Computed values

Compound & Space group & Case & Method & Remark & Result & observed \\
\hline
α′-Ga$_2$S$_3$ & Cc & - & CHGNet 0.3.0 (machine-learned potential) & - & average volume per atom 23 Å³ per atom & volume = 21.34 Å³/atom (294 K, diffraction) \\
Cu$_2$S$_3$Sn (010) & Cc & 16.9-Å-thick slab & LDA & doubtful: the gap is so narrow that the bands may be crossed or inverted & computed VBM–CBM gap 0.0 eV & - \\
TiVO4 & Cmmm & neutral V vacancy, 24-atom cell & r2SCAN & - & N(E) within ~0.4 eV of E$_F$ 0.196 states/eV per atom; spin polarisation of the electronic states near the Fermi level -41.54 %; net spin magnetic moment per cell 0.817 μB; maximum spin magnetic moment on a single atom 0.088 μB & - \\
C$_3$Nb$_2$Ta & Immm & - & PBEsol & - & lattice parameter a 3.142 Å; b-axis length 4.446 Å; c-axis length 9.429 Å; calculated density 10.16 g/cm^3; mean nearest-neighbor separation 2.215 Å; min. internuclear distance 2.208 Å & - \\
AlB2-type ZrB2 & P6/mmm & C substituting for B, 1 in 16 & PBE & - & energy of substitution 1.9 eV & - \\
MgZnO2 & Pmc21 & (010) surface, 5.6 Å film & rigid-ion Morse (force field) & - & surface energy σ 1.2 J/m2 & - \\
AlInNSb (11-20) & R3m & 7.7-Å-thick slab & PET-MAD-S 1.6 (machine-learned potential) & - & surface energy σ 0.3 J/m2 & - \\
rock salt NZr & Fm-3m & - & LDA & - & N(E) within ~0.2 eV of E$_F$ 0.338 states/eV per atom; mean Fermi velocity ⟨v$_F$⟩ 10.11 10⁵ m/s & - \\
Ga$_3$Ta$_2$ (100) & P4/m & 15.8-Å-thick slab & PET-OMat-S (machine-learned potential) & - & surface energy σ 1.4 J/m2 & - \\
SeZn (110) & - & 6.1-Å-thick slab & LDA & - & E$_{vac}$ − E$_{CBM}$ 4.2 eV & electron affinity = 4.12 eV ((110) face, photoemission ionisation energy minus band gap) \\
Mo$_3$Si$_2$Zr$_3$ & R32 & biaxially strained by -2% in the (0001) plane ({111} in cubic notation) & LDA & - & N(E) within ~0.4 eV of E$_F$ 0.978 states/eV per atom & - \\
GeSi$_5$Ti$_2$W & C2 & - & LAK & doubtful: it includes the strain energy of another functional's geometry & E$_{form}$ -0.3 eV per atom & - \\
Li2AuNiO4 & I-4m2 & (100) surface, 4.3 Å film & PBE & - & mean nearest-neighbor separation 1.937 Å; slab thickness between the outermost nuclei 2.902 Å; min. internuclear distance 1.775 Å & - \\
In$_2$MgN$_4$Ti (11-20) & P-6m2 & 7.0-Å-thick slab & PBE & doubtful: it includes the strain energy of another functional's geometry & surface energy σ 1.2 J/m2 & - \\
delta1-MoN (11-20) & - & 4.3-Å-thick slab & PET-OMAD-S (machine-learned potential) & - & surface energy σ 2.3 J/m2 & - \\
Al$_2$As$_5$Ga$_4$N & Pm & - & PBEsol & - & average volume per atom 20 Å³ per atom & - \\
Al5P2As3 & Cm & - & r2SCAN & doubtful: it includes the strain energy of another functional's geometry & E$_{form}$ -0.7 eV per atom & - \\
Al$_2$CoIr & Fm-3m & - & WC & - & N(E) within ~0.2 eV of E$_F$ 0.397 states/eV per atom; mean Fermi velocity ⟨v$_F$⟩ 3.460 10⁵ m/s & - \\
Ge$_3$N$_8$Si$_2$Sn & P1 & - & PET-MAD-S 1.6 (machine-learned potential) & - & average volume per atom 11 Å³ per atom & - \\
BiSbSeTe$_2$ & - & neutral Bi-site vacancy (next to 4 Se and 2 Te) in a sheet, cell size N$_{atoms}$ = 20 & PBEsol & doubtful & net spin magnetic moment per cell 0.001 μB; maximum spin magnetic moment on a single atom 0.000 μB & - \\
ordered GaTe$_{0.25}$Se$_{0.75}$ & P3m1 & neutral Ga-site vacancy (site 1 of 4), cell size N$_{atoms}$ = 32 & rVV10 & - & average outward breathing displacement of the defect's nearest neighbours -0.397 Å; largest atomic shift in the host crystal 0.779 Å & - \\
Co4HfZrSi4 & C2/m & - & PBE & - & average volume per atom 13 Å³ per atom & - \\
ordered Hf$_{0.5}$Ti$_{0.5}$O$_2$ (100) & C2/m & 18.3-Å-thick slab & PBE+U & - & E$_{vac}$ − E$_{CBM}$ 2.9 eV & - \\
Al$_3$Ga$_2$InN$_6$ & P1 & substitutional Mn impurity at the Al site (site 2 of 3), substitution level 1/9 & PBE & - & lattice parameter a 5.210 Å; b-axis length 5.615 Å; c-axis length 5.622 Å; average bond length at the dopant site (4 nearest neighbors) 1.996 Å; relative change in volume per atom 0.648 % & - \\
4H-NbSe2 & P-6m2 & sheet, 3 layers & PBE+D3(BJ) & - & mean nearest-neighbor separation 2.595 Å; thickness between the outermost atoms 15.74 Å; mean interlayer d-spacing 6.180 Å & - \\
GaNbO$_4$ (100) & C2/m & 17.9-Å-thick slab & HSE06@PBE & - & E$_{vac}$ − E$_{CBM}$ 3.6 eV & - \\
TiFe & Pm-3m & (110) surface, 16.5 Å film & PBEsol & - & E$_{vac}$ − E$_F$ 4.5 eV & - \\
Hf$_2$Pd (110) & I4/mmm & 6.9-Å-thick slab & PBE & doubtful: it includes the strain energy of another functional's geometry & surface energy σ 1.9 J/m2 & - \\
niccolite (AsNi) & - & (11-20) face, 3.6-Å-thick slab & LDA & doubtful: it includes the strain energy of another functional's geometry & surface energy σ 0.9 J/m2 & - \\
NW & P6$_3$/mmc & - & PBEsol & - & lattice parameter a 2.823 Å; c-axis length 5.751 Å; calculated density 16.55 g/cm^3; mean nearest-neighbor separation 2.173 Å; min. internuclear distance 2.173 Å & NW (phase not stated): density = 15940 kg/m³ \\
ordered Sc$_{0.5}$Al$_{0.5}$N (11-20) & P3m1 & 8.3-Å-thick slab & LDA & - & E$_{vac}$ − E$_{CBM}$ 2.2 eV & - \\
beta-AlGaO3 & C2/m & - & TPSS & - & direction-averaged hole mass m$_h$ (harmonic mean) 4.155 m_0 & - \\